DFT results

With r2SCAN+rVV10, we obtain for InCsI2 [P2_1/c] a cell volume per atom of 45.5 Å³/atom.

With r2SCAN+rVV10, we obtain for Ba3GeO [Pnma] a calculated smallest direct gap of 0.44 eV. When it is measured, the optical gap is 0.58 eV (at an unstated temperature, by diffuse reflectance, on a polycrystal).

With r2SCAN+U, we obtain for V5Sr3O12 [Ia-3d] a shear modulus G of 58 GPa and a Young's modulus of elasticity of 150 GPa.

Calculations on Hf4C3 [C2/m] with DFT (r2SCAN) yield an incompressibility of 194 GPa.

With r2SCAN+rVV10, we obtain for CuBCl4 [P-42c] a formation enthalpy of -0.96 eV/atom.

Calculations on petzite AuAg3Te2 with DFT (r2SCAN) yield a mass per unit volume of 8.98 g cm⁻³, a signed distance to the hull of all other phases (positive above) of 1 meV atom⁻¹ and an E_coh per atom of 2.86 eV/atom. Experimentally, it has a density of 9.214 g/cm³ (petzite, X-ray).

With DFT (r2SCAN), we obtain for C2A [Ima2] a high-frequency dielectric constant of 3.21, a minimum optical phonon frequency at q = 0 of 162 cm-1 and a frequency of the highest optical mode at the Γ point (LO–TO splitting included) of 901 cm-1.

Calculations on Zn2GaO2N [P63mc] with an optimally tuned hybrid (PBE-based) yield a short-range HFX fraction α_SR (tuned) of 23.9 % and a position variance ⟨r²⟩ − ⟨r⟩² of the tuning Wannier function of 1.59 Å².

With DFT (r2SCAN), we obtain for beta-tantalum oxide nitride a shear modulus G of 142 GPa and a Young's modulus of elasticity of 366 GPa.

With hybrid DFT (HSE06), we obtain for LaY3Sc4O12 [Pm] a formation enthalpy of -3.69 eV/atom.

With the Bethe-Salpeter equation for an X-ray absorption spectrum (on r2SCAN's bands), we obtain for MgZnSi2P4 [I-4] a BSE absorption cross-section at the first P K-edge peak of 0.24 Mb.

With DFT (r2SCAN), we obtain for Fe4VTi5 [R-3m] a mass per unit volume of 6.43 g cm⁻³, a signed distance to the hull of all other phases (positive above) of 22 meV atom⁻¹, an E_coh per atom of 4.84 eV/atom and an electronic DOS g(E_F) of 0.27 per eV per atom.